First-principles data

When an ultrathin sheet of GeSb<sub>2</sub>STe<sub>3</sub> (+1.6% uniaxial strain along a shortest lattice vector) is calculated with r2SCAN meta-GGA, the calculated E<sub>g</sub> (direct) is 0.516 eV.
We ran RPBE on EuGe2-type CaSi<sub>2</sub> (P-3m1, #164) and found that its volume is 22.3 Å³/atom. When it is measured, the volume is 22.25 Å³/atom (diffraction).
When CaI<sub>2</sub> (Pnnm, #58) is calculated with PET-OMAD-S (machine-learned potential), the volume is 39.7 Å³/atom.
When MoSnSi (P3212) is calculated with DFT (PBEsol), the elastic constant C<sub>33</sub> is 339.1 GPa and the elastic constant C<sub>44</sub> is 102.8 GPa.
When MgZnO<sub>2</sub> (R-3m, #166) is calculated with DFT-LDA (remark: doubtful: it includes the strain energy of another functional's geometry), the relative energy E<sub>rel</sub> (reference: C2/m ordering) is 2.928 meV per atom.
We ran DFT (PBEsol) on Zn<sub>3</sub>SSe<sub>2</sub> (P3m1, #156) and found that its a is 3.921 Å, its unit-cell edge length c is 9.610 Å, its crystallographic density D<sub>x</sub> is 5.011 g/cm³, its mean nearest-neighbour (NN) spacing is 2.378 Å, its shortest center-to-vertex distance in the Zn coordination polyhedron is 2.320 Å and its distance from zinc to the furthest atom in its first coordination sphere is 2.444 Å.
When ScCu<sub>2</sub>InO<sub>4</sub> (P-3m1, #164) is calculated with SCAN, the calculated energy band gap is 1.20 eV.
When In5P4Sb (R3m) (-2% biaxial strain in the (0001) plane) is calculated with PET-OMat-S (machine-learned potential), the volume is 27.5 Å³/atom.
We ran PW91 on KLiTaNbO<sub>6</sub> (R3, #146) and found that its calculated energy band gap is 2.68 eV.
When K2NiF4-type Sr<sub>2</sub>RuO<sub>4</sub> (+3% biaxial strain in the (100) plane, other dimensions held) is calculated with DFT (PBE), the calculated energy band gap is 0.00 eV.
When B<sub>3</sub>InN<sub>2</sub>As<sub>2</sub> (P3m1, #156) is calculated with PET-OMAD-S (machine-learned potential), the softest optical mode frequency at q = 0 (negative if unstable) is -36.71 cm⁻¹.
We ran PET-OMat-S (machine-learned potential) on HfNbSi<sub>4</sub> (F222, #22) and found that its bulk modulus K is 150 GPa.
We ran PBE+D3(BJ) on Al<sub>4</sub>TeSe<sub>2</sub>S (P31m, #157) and found that its average electron effective mass is 0.47 mₑ.
When LiPbSn (P6<sub>3</sub>/mmc, #194) is calculated with r2SCAN meta-GGA, the volume is 26.2 Å³/atom.
We ran GW (G0W0@PBE) on zinc-blende BP and found that its calculated energy band gap is 1.99 eV. As measured, it has a band gap of 2.0 eV (298 K).
When LiIn (Pm-3m, #221) is calculated with DFT (PBEsol), the volume is 18.6 Å³/atom. In the lab, LiIn (Fd-3m) shows a volume of 19.53 Å³/atom (diffraction).